Calculated properties

BaCr2Mo2O11 (#166) by PBE+U -> volume 15.7 Å³/atom
LiPd3 (#221), lattice parameters set to LiAu3 values by GGA-PBEsol -> density of states within about 0.2 eV of the Fermi level 1.095 states/eV per atom, mean Fermi velocity 2.828 10⁵ m/s, Drude plasma energy (mean over directions) 4.990 eV, resistivity times mean free path, ρλ (mean over directions) 8.124 10⁻¹⁶ Ω m²
barium titanate (#38), under uniaxial strain of +3% in the [010] direction by AM05 -> volume 13.3 Å³/atom; vs lab value: unstrained BaTiO3 (Amm2): volume 12.87 Å³/atom (diffraction)
CdMnTe2 (I-42d) by HSE (remark: not the ground state) -> net magnetic moment 1.25 μB/atom
Si5C3 (#8), +1.5% [001]/[010] shear strain by non-SCC DFTB (tight binding) -> energy relative to the unstrained cell 1.092 meV/atom, shear stress 0.790 GPa
anatase titanium dioxide (#141) by GFN1-xTB (tight binding) -> volume 10.2 Å³/atom; vs lab value: volume 11.36 Å³/atom (diffraction)
Fe2PtNi (#65), (010)-plane biaxial strain: -1% by GGA-PBEsol -> density of states within about 0.2 eV of the Fermi level 0.630 states/eV per atom, spin polarisation near the Fermi level -35.96 %, largest spin moment on one atom 2.649 μB, energy relative to the unstrained cell 3.037 meV/atom, mean in-plane stress, positive in tension -3.785 GPa
tungsten ditelluride, two-dimensional crystal by rSCAN -> calculated band gap 1.12 eV
hcp yttrium by TPSS -> volume 32.4 Å³/atom; vs lab value: volume 33.18 Å³/atom (diffraction)
Al2Ga4P3As3 (#1), under uniaxial strain of -3% in the [010] direction by r²SCAN -> lattice constant a 6.816 Å, lattice constant b 6.612 Å, lattice constant c 6.859 Å, density 4.246 g/cm³, mean distance to the nearest neighbour 2.372 Å, shortest distance from As to its first shell of neighbours 2.401 Å
Sn2S2SeTe (#156), (0001)-plane biaxial strain: +0.75% by r2SCAN+D3(BJ) -> density of states within about 0.2 eV of the Fermi level 0.213 states/eV per atom
SrCaZr2O6 (#121) by MACE-MPA-0 (machine-learned potential) (remark: without LO-TO splitting) -> highest zone-center phonon frequency 772 cm-1
antimony trisulfide, two-dimensional crystal, uniaxially strained by +1.6% along a shortest lattice vector by SCAN -> ionization energy 6.11 eV
Ba2HfZrO6 (#225), under uniaxial strain of +3% in the [110] direction by GGA-PBE -> hole mass (harmonic mean over directions) 1.257 m_e, energy relative to the unstrained cell 9.272 meV/atom, uniaxial stress, positive in tension 6.727 GPa
KScBr4 (Cmmm), +4.5% shear strain between [001] and [100] by GGA-PBE (remark: doubtful) -> mean electron effective mass 1.81 m_e
TiTaO4 (#65), (100)-plane biaxial strain: -0.5% by GGA-PBEsol -> density of states within about 0.2 eV of the Fermi level 0.548 states/eV per atom, spin polarisation near the Fermi level 31.25 %, largest spin moment on one atom 0.344 μB, energy relative to the unstrained cell 1.126 meV/atom, mean in-plane stress, positive in tension -2.734 GPa
AuCu3Sn4 (P2/m) by SevenNet-l3i5 (machine-learned potential) -> volume 20.4 Å³/atom
LaZn2Pt3 (Cmmm), -0.8% uniaxial strain along [010] by GGA-PBEsol (remark: doubtful: the k-mesh, or the interpolation on it, may be too coarse) -> density of states within about 0.2 eV of the Fermi level 0.530 states/eV per atom
La2PdZn (#123) by PET-OMat-S (machine-learned potential) -> shear modulus (Hill average) 11.32 GPa, Young's modulus (Hill average) 31.64 GPa, elastic constant C11 78.87 GPa, elastic constant C12 45.97 GPa, elastic constant C13 43.62 GPa, elastic constant C33 53.34 GPa
ScAlO3 (R32), R3 order with 29% unlike pairs by GGA-PBEsol -> density 3.955 g/cm³, mean distance to the nearest neighbour 1.936 Å, lattice constant a 5.046 Å, lattice constant c 27.40 Å; vs lab value: ScAlO3 (perovskite, Pnma): density 4.28 g/cm³
TaCo2 (#227) by GGA-PBEsol -> density of states within about 0.2 eV of the Fermi level 1.399 states/eV per atom, spin polarisation near the Fermi level -16.43 %, largest spin moment on one atom 0.305 μB
YScTa2O8 (#3), (001)-plane biaxial strain: +1.5% by GGA-PBEsol -> lattice constant a 5.035 Å, lattice constant b 5.735 Å, lattice constant c 5.117 Å, density 7.018 g/cm³, mean distance to the nearest neighbour 1.970 Å, shortest distance from Sc to its first shell of neighbours 2.105 Å
C15 Au2Na by GGA-PBE -> density of states within about 0.2 eV of the Fermi level 0.244 states/eV per atom
4H-tin disulfide by HSE06@PBE -> calculated band gap 1.88 eV; vs lab value: band gap 2.22 eV (4-layer polytype, optical absorption)